Simulation summary

MgNiFe4O8 (space group C2/m) by GW (G₀W₀@r²SCAN) => calculated least direct gap 2.23 eV, calculated band gap with spin-orbit coupling 1.97 eV, distance between the two spins' valence tops 0.24 eV, distance between the two spins' conduction bottoms 0.66 eV, quasiparticle weight at valence top 0.70, quasiparticle weight at conduction bottom 0.64 [measured: MgNiFe4O8 (alloy, Fd-3m): band gap 1.92 eV (nanostructure, UV-visible spectroscopy), band gap 1.85 eV (nanostructure, diffuse reflectance)]